PBEsol gives ordered AlAs$_{0.25}$Sb$_{0.75}$ [I$\bar{4}$2m, no. 121] ((001) biaxial strain, ε = -1.2%) (remark: without LO-TO splitting) a maximum zone-center phonon frequency (no LO-TO splitting) of 354 cm^-1.

SevenNet-0+D3(BJ) (machine-learned potential) gives ordered Ga$_2$Sn$_{0.5}$Si$_{0.5}$O$_5$ [Amm2, no. 38] (remark: without LO-TO splitting) a maximum zone-center phonon frequency (no LO-TO splitting) of 834 cm^-1.

PBEsol predicts that BaSr$_2$O$_3$ [P$\bar{3}$m1, no. 164] (remark: without LO-TO splitting) has a maximum zone-center phonon frequency (no LO-TO splitting) of 424 cm^-1.

MACE-MPA-0 (machine-learned potential) predicts that NaBiTe2 [Fdd2] (remark: without LO-TO splitting) has a maximum zone-center phonon frequency (no LO-TO splitting) of 118 cm^-1.

PBE predicts that bismuth oxide [P$\bar{3}$m1, no. 164] (at a pressure of 3 GPa) (remark: without LO-TO splitting) has a maximum zone-center phonon frequency (no LO-TO splitting) of 415 cm^-1.

PBE gives Cs4I3Br [Im-3m] (at 6 GPa) (remark: without LO-TO splitting) a maximum zone-center phonon frequency (no LO-TO splitting) of 119 cm^-1.

PET-OMat-S (machine-learned potential) predicts that lutetium niobate [P$\bar{4}$m2, no. 115] (remark: without LO-TO splitting) has a maximum zone-center phonon frequency (no LO-TO splitting) of 636 cm^-1.

PBEsol predicts that magnesium orthosilicate [P$\bar{3}$m1, no. 164] ((10$\bar{1}$0) biaxial strain, ε = -3%) (remark: without LO-TO splitting) has a maximum zone-center phonon frequency (no LO-TO splitting) of 1004 cm^-1. When unstrained Mg2SiO4 (spinel, Fd-3m) is measured, the highest zone-centre phonon is 837 cm⁻¹ (powder, micro-Raman).

PBE gives FeRu [P4/mmm, no. 123] (remark: doubtful; without LO-TO splitting) a maximum zone-center phonon frequency (no LO-TO splitting) of 162 cm^-1.

PBEsol gives TiW [P2$_1$/m, no. 11] (remark: without LO-TO splitting) a maximum zone-center phonon frequency (no LO-TO splitting) of 264 cm^-1.

MACE-MPA-0 (machine-learned potential) gives HfWO5 [Pm] (remark: without LO-TO splitting) a maximum zone-center phonon frequency (no LO-TO splitting) of 836 cm^-1.

PET-OMat-S (machine-learned potential) gives LaCrGe$_2$ [Cmcm, no. 63] (remark: without LO-TO splitting) a maximum zone-center phonon frequency (no LO-TO splitting) of 264 cm^-1.

MACE-MPA-0 (machine-learned potential) gives ordered Ba$_{0.5}$Ca$_{0.5}$SnO$_3$ [P4/mmm, no. 123] (remark: without LO-TO splitting) a maximum zone-center phonon frequency (no LO-TO splitting) of 746 cm^-1.

PBE gives TiHfCN [P4/mmm] (+1% biaxial strain in the (001) plane) (remark: without LO-TO splitting) a maximum zone-center phonon frequency (no LO-TO splitting) of 581 cm^-1.

PBEsol predicts that L10 NiPt [P4/mmm, no. 123] (remark: without LO-TO splitting) has a maximum zone-center phonon frequency (no LO-TO splitting) of 248 cm^-1.

PBE gives PbOsPAs [P3m1, no. 156] (remark: without LO-TO splitting) a maximum zone-center phonon frequency (no LO-TO splitting) of 432 cm^-1.